Simulation summary

[DFT (LDA)] WNb2 [P-3m1, #164], biaxially strained by +1% in the (0001) plane, cell otherwise fixed: D(E) averaged from about 0.2 eV below to about 0.2 eV above EF = 0.970 states/eV per atom
[PBE+D3(BJ)] Sn2Re2S7Se [P3m1, #156]: mean atomic volume = 20 Å3/atom
[DFT (PBEsol)] Ti2MoNiSi4 [Pm, #6], under +6.75% shear between [010] and [001]: D(E) averaged from about 0.2 eV below to about 0.2 eV above EF = 0.381 states/eV per atom, strain energy Es = 30.04 meV per atom, tangential stress = 10.19 GPa
[RPBE+U] perovskite yttrium chromite (remark: not the ground state): magnetic moment = 0.6 Bohr magnetons per atom
[MACE-MPA-0+D3(BJ) (machine-learned potential)] In5As4Sb [R3m, #160]: formation energy from the elements = -0.1 eV/atom
[DFT (PBEsol)] Sb2B3N5 [R3m, #160], under uniaxial strain of -1% in the [0001] direction: cell length a = 2.839 Å, cell length c = 40.21 Å, density ρ = 6.138 g/cm³, mean NN distance = 1.719 Å, shortest B–X distance (X in the first shell) = 1.494 Å, maximum distance from B to its first-shell neighbors = 1.715 Å
[SevenNet-0 (machine-learned potential)] Ni4Mg3Si3 [Pm]: formation energy from the elements = -0.4 eV/atom
[LAK] In2AlP3 [P-3m1, #164], ordering with P3m1 symmetry, 17% of pairs unlike (remark: doubtful: it includes the strain energy of another functional's geometry): energy measured from that of the P-3m1 ordering with an unlike-pair fraction of 33% = 6.444 meV per atom
[DFT (LDA)] CrSi2 (chromium disilicide) [P6422, #181], under uniaxial strain of +1.2% in the [0001] direction: mean atomic volume = 11 Å3/atom; vs observed: unstrained CrSi2 (P6422): volume = 12.02 Å³/atom (diffraction)
[DFT (PBEsol)] CoNi3Si8 [Cmmm, #65], +1.6% strain along the [010] axis, no transverse cell relaxation: D(E) averaged from about 0.4 eV below to about 0.4 eV above EF = 0.202 states/eV per atom, strain energy Es = 2.443 meV per atom, tension-positive uniaxial stress = 3.613 GPa
[DFT (r2SCAN)] TiVGa5 [Pmc21], +1% biaxial strain in the (010) plane: D(E) averaged from about 0.4 eV below to about 0.4 eV above EF = 0.442 states/eV per atom, strain energy Es = 2.619 meV per atom, mean in-plane stress σ∥ (positive = tensile) = 2.608 GPa
[DFT (PBE)] TaNbP2 [C2, #5], +0.5% (010) biaxial strain: cell length a = 4.751 Å, lattice parameter b = 11.36 Å, cell length c = 7.508 Å, density ρ = 8.699 g/cm³, mean NN distance = 2.539 Å, shortest Nb–X distance (X in the first shell) = 2.538 Å